DFT results

Experiment gives SrO (Fm-3m) a volume of 17.19 Å³/atom (298 K, diffraction). optB88-vdW gives rock salt SrO a volume of 17.3 Å³ per atom.